Compound; Symmetry; Case; Functional; Remark; Calculated electronic band gap [eV]; experiment
monoclinic NbTa2C3; C2/m; -; PW91; -; 0.00; -
rhombohedral ZnMnPCl; R3m; -; DFT-LDA; not the ground state; 0.00; -
Al5P3As2; R3m; (11-20) surface, 3.9 Å film; HSEsol; -; 2.79; -
Mg3AsP; Cmme; -; GGA-PBEsol; -; 0.43; -
SnSeS; -; nanosheet; DFT-LDA; -; 0.75; -
AlN (10-10) surface; -; thickness t = 10.8 Å; HSE06@PBE; -; 3.96; bulk AlN (hexagonal, P63mc): band gap = 6.28 eV (0 K)
Al6P3As2Sb; C2; (100) surface, 6.0 Å film; HSE03; -; 0.47; -
Al3PAs2; P3m1; (11-20) surface, 8.0 Å film; PBE0@PBE; -; 2.56; -
Sn3MgO4; -; nanosheet; r²SCAN; -; 2.93; -
orthorhombic NiYSi3 (100) surface; Cmmm; thickness t = 5.8 Å; GGA-PBEsol; -; 0.00; bulk NiYSi3 (Cmmm): band gap = 0 eV (a metal, no gap)
AlSb; F-43m; (110) surface, 8.8 Å film; GGA-PBE; -; 0.78; bulk AlSb (zincblende, F-43m): band gap = 1.58 eV (300 K)
orthorhombic perovskite MgGeO3 (001) surface; -; thickness t = 5.0 Å; HSE06@PBE; -; 3.93; bulk MgGeO3 (Pbca): optical gap = 5.68 eV (polycrystal, 295 K, diffuse reflectance)
hexagonal SnGaIn2Ti12; P-6m2; -; GGA-PBEsol; -; 0.00; -
chalcopyrite NaPN2; I-42d; -; DFT-LDA; -; 4.62; -
beta-Ge3N4; P63/m; -; PBE+D3; -; 2.00; -
ZnSnN2; R3m; (11-20) surface, 5.1 Å film; GGA-PBE; -; 0.26; -
Ga6Te4SeS; -; nanosheet; HSE; -; 2.42; -
trigonal HfSSe; P3m1; nanosheet, 3-layer; DFT-LDA; -; 0.38; -
trigonal MoSeTe; P-3m1; nanosheet, 4-layer; PBE+D3(BJ); -; 0.42; -
cubic Li3Sb (110) surface; Fm-3m; thickness t = 4.6 Å; HSE06@PBE; -; 1.03; bulk Li3Sb (β, Fm-3m): band gap = 1.25 eV
monoclinic ordered Cd0.5Zn0.125Hg0.375Se; Cm; -; GGA-PBE; -; 0.00; -
monoclinic MgSiO3 (100) surface; C2/m; thickness t = 20.8 Å; HSE06@PBE; -; 4.96; bulk MgSiO3 (enstatite, Pbca): band gap = 8.8 eV (300 K, normal-incidence specular reflectance)
orthorhombic Zn3Se2S; Imm2; -; HSE06@PBE; -; 2.54; -
orthorhombic NiPdGe2 (100) surface; Pmn21; thickness t = 5.2 Å; GGA-PBEsol; -; 0.00; -
tetragonal NbAs (110) surface; I41md; thickness t = 4.9 Å; GGA-PBEsol; -; 0.00; bulk NbAs (I41md): band gap = 0 eV (a metal, no gap)
trigonal NbTa2Na3O9; P-3m1; -; HSE06@PBE; -; 3.84; -
monoclinic ordered In0.5Ga0.5As0.75P0.25; Cm; -; HSEsol; -; 0.70; -
Cu3Au-type Ni3Pt (111) surface; -; thickness t = 10.6 Å; PW91; -; 0.00; -
AlNbO4; P21; (100) surface, 9.7 Å film; HSE; -; 4.00; -
tetragonal WMgSr2O6; -; -; HSE06@PBE; -; 4.80; optical gap = 3.6 eV (at room temperature, from the onset of optical absorption)
cubic In2Sc6CN; Fm-3m; -; GGA-PBEsol; -; 0.00; -
galena (PbS); -; (001) surface plane, thickness t = 14.6 Å; HSE; -; 1.13; bulk PbS (galena, Fm-3m): band gap = 0.4 eV